B2 LaHg: calculated and measured properties

Lattice constant a. Calculations give 3.9 Å with r²SCAN, 3.916 Å with GGA-PBE and 3.839 Å with GGA-PBEsol. Experiment gives 3.837 Å (B2 type, X-ray diffraction), 3.845 Å (CsCl type, 298 K) and 3.864 Å (diffraction).

Volume. Calculations give 29.36 Å³/atom with PBE+rVV10L, 29.91 Å³/atom with rSCAN, 28.25 Å³/atom with PET-OMAD-S (machine-learned potential), 30.2 Å³/atom with CHGNet 0.3.0 (machine-learned potential), 28.97 Å³/atom with MS2, 29.67 Å³/atom with r²SCAN, 28.12 Å³/atom with AM05, 29.66 Å³/atom with PET-MAD-S 1.6 (machine-learned potential), 30.04 Å³/atom with GGA-PBE, 28.28 Å³/atom with GGA-PBEsol, 28.23 Å³/atom with vdW-DF-cx, 30.57 Å³/atom with RPBE, 28.05 Å³/atom with PBEsol+SOC and 27.46 Å³/atom with LDA. Experiment gives 28.25 Å³/atom (diffraction) and 28.85 Å³/atom (diffraction).

Melting point. Calculations give 1437 K with GGA-PBEsol. In the lab it is 1351 K (thermal analysis) and 1100 °C, or 1373 K (congruent).